First-principles data

PBEsol predicts that Ba₂ZrTaO₆ (P4/mmm) has a K_0 of 177 GPa.
Experiment gives GeS0.25Se0.75 (alloy, Pnma) a band gap of 1.27 eV (nanostructure, diffuse reflectance). r2SCAN+rVV10 predicts that Ge4SSe3 (Pm) (+2% uniaxial strain along [100], other dimensions held) has a calculated energy band gap of 1.17 eV.
HSE06 predicts that Ruddlesden–Popper LiLaTiO₄ ((001) plane strained biaxially by -1.5%) has a calculated energy band gap of 3.92 eV.
r²SCAN predicts that Pb2Si4CGe5 (P3m1) (at 1.5 GPa) has a mean density of states in a window of roughly ±0.4 eV centred on E_F of 0.307 states/eV per atom.
LDA gives Cu₄ClI₃ (Cm) (at p = 0.5 GPa) a calculated energy band gap of 1.14 eV.
PBE predicts that LiBe2PbGe (P4/nmm) has a formation energy from the elements of 0.20 eV per atom.
r2SCAN+D3(BJ) gives GaAl₂As₂P (Cm) (uniaxial strain ε = +3.6% along [100]) an electron effective mass of 0.34 m_0.
PBE+D3 predicts that In2SeS (P-6m2) (remark: doubtful: it includes the strain energy of another functional's geometry) has a formation energy from the elements of -0.59 eV per atom.
Experiment gives GeO2 (hexagonal, α-quartz type, P3121) at ambient pressure a density of 4.228 g/cm³. Experiment gives GeO2 (α, quartz type (C8), P3121) at ambient pressure a = 4.99, c = 5.65 Å. PBE predicts that GeO2 (P3221) (at 9 GPa) has an a of 4.714 Å, a cell length c of 5.597 Å, a volumetric mass density of 4.840 g/cm³, an average distance from each atom to its closest neighbor of 1.752 Å and an average Ge-site bond length (4 nearest neighbors) of 1.759 Å.
PET-OMat-S (machine-learned potential) gives ZnSiN₂ (P3m1) a Hill shear modulus of 89.21 GPa, a Young's modulus (Voigt–Reuss–Hill average) of 226.0 GPa, an elastic modulus C11 of 290.2 GPa, an elastic modulus C12 of 111.4 GPa, an elastic modulus C13 of 75.88 GPa and an elastic modulus C33 of 348.3 GPa.
PBE gives TiSi₄C₅ (R3m) a volumetric mass density of 3.315 g/cm³, an average distance from each atom to its closest neighbor of 1.909 Å, an a of 3.140 Å, a cell length c of 38.77 Å and an average Ti-site bond length (4 nearest neighbors) of 2.005 Å.
LDA gives Ru5Ni (P-6m2) a mean density of states in a window of roughly ±0.2 eV centred on E_F of 0.924 states/eV per atom.
PBE+D3(BJ) gives Mo2Se3Te (P3m1) (-1.2% biaxial strain in the (0001) plane) an a of 3.291 Å, a cell length c of 13.03 Å, a volumetric mass density of 7.559 g/cm³, an average distance from each atom to its closest neighbor of 2.555 Å, a min. Te–1NN distance of 2.699 Å and a d_max from Te to its first coordination shell of 2.699 Å.
LAK predicts that Zn₂SeTe (P3m1) has a cell volume per atom of 26.9 Å3/atom.
r²SCAN predicts that MnRhNiGe (F4̄3m) (same cell size and shape as MnRhNiSn) has a mean density of states in a window of roughly ±0.2 eV centred on E_F of 0.747 states/eV per atom, an avg. Fermi velocity v_F of 3.522 10⁵ m/s, a spin polarization around the Fermi energy of -41.42 % and a maximum site-projected spin moment of 4.023 Bohr magnetons.
As measured, unstrained MgS (Fm-3m) has a volume of 17.61 Å³/atom (diffraction). SevenNet-0+D3(BJ) (machine-learned potential) gives zinc blende MgS (uniaxial strain ε = -0.75% along [111]) a cell volume per atom of 22.2 Å3/atom.
Experimentally, Sn (β, I41/amd) has a bulk modulus of 58.2 GPa (293 K). LDA predicts that Sn (I4/mmm) has a K_0 of 42 GPa.
SCAN gives Sn₂SSe₃ (C2) (remark: doubtful: it includes the strain energy of another functional's geometry) a formation energy from the elements of -0.33 eV per atom.
Experimentally, WMoS2Se2 (alloy, P63/mmc) has an optical gap of 1.74 eV (nanostructure, UV-Vis absorbance). rev-vdW-DF2 gives WMoS₂Se₂ (P6̄m2) a calculated E_g^dir of 1.111 eV.
PBEsol predicts that SrGa₂ (P6/mmm) has a cell volume per atom of 25.0 Å3/atom.
PBEsol gives Ni₃Cu₅ (Cm) ((001) plane strained biaxially by +0.75%) an a of 7.935 Å, a lattice constant b of 3.565 Å, a cell length c of 6.986 Å, a volumetric mass density of 9.270 g/cm³, an average distance from each atom to its closest neighbor of 2.462 Å and a min. Cu–1NN distance of 2.466 Å.
PBE predicts that WTiO4 (Cmmm) has an a of 6.686 Å, a lattice constant b of 6.925 Å, a cell length c of 2.875 Å, a volumetric mass density of 7.377 g/cm³ and an average distance from each atom to its closest neighbor of 1.992 Å.
PBE predicts that LiBi₂NbO₆ (Pm) ((010) plane strained biaxially by +3%) has a calculated E_g^dir of 2.669 eV.
PBEsol gives Nd₂Li₃Ag (R3̄m) (uniaxial ε_[0001] = +3%, ε_⊥ = 0) (remark: doubtful: the cells may be in different spin or electronic states, so their differences needn't come from the stated change) a magnetic moment of 1.47 Bohr magnetons per atom.
GW (G0W0 from PBEsol) gives InGaAl₂Se₆ (Pm) (+4.5% [001]/[010] shear strain) a calculated energy band gap of 1.84 eV.
Measurements on ZnO (P63mc) find a highest zone-centre phonon of 552 cm⁻¹ (the silent B1 mode, at 10 K, by inelastic neutron scattering, on a single crystal). PBE gives B4 ZnO (uniaxial ε_[11̄00] = +1.6%, ε_⊥ = 0) (remark: without LO-TO splitting) a highest Γ-point phonon frequency of 497 1/cm.
LDA gives Ga₂AlAs₃ (Imm2) ((001) plane strained biaxially by +2%) a calculated E_g^dir of 0.643 eV.
PBE predicts that Hf₃ZrSe₈ (Pmm2) (remark: doubtful: the gap is so narrow that the bands may be inverted) has a harmonic average of the effective mass of holes over crystal directions of 0.262 m_0.
PBE gives BaCo₂Si₂ (P2₁/c) a cell volume per atom of 18.4 Å3/atom.
Tersoff (force field) predicts that Ge₅Si (P3m1) ((0001) plane strained biaxially by +2%, remaining dimensions unchanged) (remark: without LO-TO splitting) has a highest Γ-point phonon frequency of 410 1/cm.
SevenNet-0 (machine-learned potential) predicts that Cd₃SSe₂ (Cc) has a formation energy from the elements of -0.63 eV per atom.
PBEsol predicts that RhCo (R-3m) (at 1.5 GPa) has a volume change of -0.601 %.